DFT results

According to HSE06@PBE, Cd3Br4Cl2 (P-1) has a calculated band gap of 4.0 eV. At the HSE06@PBE level, the (10-10) wurtzite indium monophosphide surface (14.5 Å thick) shows a calculated band gap of 1.5 eV. Experimentally, InP (P63mc) has a band gap of 1.42 eV (nanostructure, 300 K, photoluminescence). At the HSE06@PBE level, the (0 1 0) HfMoO5 surface (#8) (5.7 Å thick) (remark: doubtful: the cells may differ in a second way, such as a distortion that only some of them made, so their differences needn't come from the stated change) shows a calculated band gap of 4.1 eV. According to HSE06@PBE, the (11-20) surface of NaInF4 (R-3m) (3.9 Å film) has a calculated band gap of 6.9 eV. According to HSE06@PBE, a 2D sheet of Sn3PtSe8 (#12) (1-layer-thick film) has a calculated band gap of 1.4 eV. According to HSE06, a 2D sheet of BN (boron nitride) (#187) (1-layer-thick film) has a calculated band gap of 5.6 eV. Experiment gives BN (P-6m2) an optical gap of 5.83 eV (film, 1 layer, UV-vis absorption). According to LDA, the (1 0 0) Ni2GeSi surface (#4) (13.6 Å thick) has a calculated band gap of 0.0 eV. According to HSE06@PBE, a (001)-oriented slab of AgCl (silver monochloride) (roughly 11 angstroms thick) has a calculated band gap of 2.6 eV. At the r2SCAN level, Zr3Ta2C5 (#166) shows a calculated band gap of 0.0 eV. At the PW91 level, GaAl3O6 (#146) shows a calculated band gap of 4.8 eV. When GaAl3O6 (alloy, R-3c) is measured, the band gap is 7.88 eV (film, XPS energy-loss onset). According to HSE06@PBE, the (10-10) B4 zinc monoxide surface (11.2 Å thick) has a calculated band gap of 2.6 eV. Experimentally, bulk ZnO (P63mc) has a band gap of 3.3 eV (298 K). According to PBE0@PBE, Au6CdZrSeS5 (#1) has a calculated band gap of 1.8 eV. At the PBEsol level, SbTiO3 (#160) shows a calculated band gap of 0.0 eV. At the TPSS level, HfZrTi2Si8 (#8) shows a calculated band gap of 0.0 eV. At the PBE+D3(BJ) level, a sheet of SnSiS2Te2 (Pm) (3 layers) shows a calculated band gap of 0.0 eV. According to LDA, SnSiS2Se2 (C2) has a calculated band gap of 1.5 eV. At the PBE0@PBE level, the (10-10) α-gallium mononitride surface (5.6 Å thick) shows a calculated band gap of 3.6 eV. When bulk GaN (P63mc) is measured, the band gap is 3.44 eV (direct). According to HSE06@PBE, the (1 1 1) cubic plumbous fluoride surface (10.2 Å thick) has a calculated band gap of 5.6 eV. In the lab, bulk PbF2 (CaF2 type, Fm-3m) shows a band gap of 5.0 eV (approximate). According to HSE06@PBE, a sheet of orthorhombic GeS (Pnma) (2 layers) has a calculated band gap of 2.0 eV. When GeS (Pnma) is measured, the band gap is 1.6 eV (nanostructure, 60 layers, absorption edge). At the HSE06@PBE level, RbCdF3 (rubidium trifluorocadmate) (#221) shows a calculated band gap of 5.0 eV. At the LDA level, Ca6SnPbO2 (#225) shows a calculated band gap of 0.0 eV. According to GLLB-SC, a sheet of As2Se3 (C2/m) (1 layer) has a calculated band gap of 1.4 eV. Experimentally, bulk As2Se3 (amorphous) has an optical gap of 1.8 eV (approximate). According to rev-vdW-DF2, a 2D sheet of MoSeTe (#186) (1-layer-thick film) has a calculated band gap of 1.3 eV. According to HSE06, the (11-20) surface plane of SrCeO3 (strontium cerium oxide) (#156) (7.7 Å thick) has a calculated band gap of 3.6 eV. At the r2SCAN level, the (11-20) surface plane of TiAl (titanium monoaluminide) (#187) (8.6 Å thick) shows a calculated band gap of 0.0 eV. In experiments on bulk TiAl (phase not stated), the band gap is 0 eV (metallic, no gap). According to PBE, the (1 1 0) zinc-blende cadmium(II) selenide surface (#216) (10.7 Å thick) has a calculated band gap of 1.4 eV. As measured, bulk CdSe (sphalerite, F-43m) has a band gap of 1.7 eV (300 K, direct). At the PBEsol level, the (0001) tellurium-I surface (11.9 Å thick) shows a calculated band gap of 0.2 eV. Measurements on bulk Te (P3121) find a band gap of 0.34 eV (300 K). At the PBEsol level, SiTe2 (silicon ditelluride) (#122) (remark: doubtful: it relaxed to a cell whose proportions differ from the given one's by over 8%) shows a calculated band gap of 0.6 eV. According to r2SCAN, the (1 0 0) PbSn4Se5 surface (#139) (6.3 Å thick) has a calculated band gap of 0.0 eV. According to WC, the (1 0 0) theta-aluminum(III) oxide surface (17.2 Å thick) has a calculated band gap of 4.2 eV. When bulk Al2O3 (θ, C2/m) is measured, the band gap is 7.4 eV. According to MS2, the (1 1 0) B1 calcium monoselenide surface (12.5 Å thick) has a calculated band gap of 2.3 eV. As measured, bulk CaSe (NaCl structure, Fm-3m) has a band gap of 3.85 eV (2 K, indirect, X-Gamma). According to HSE06@PBE, InGaN2 (#26) has a calculated band gap of 1.4 eV. When In0.5Ga0.5N (alloy, wurtzite, P63mc) is measured, the band gap is 1.75 eV (film, 295 K, optical absorption).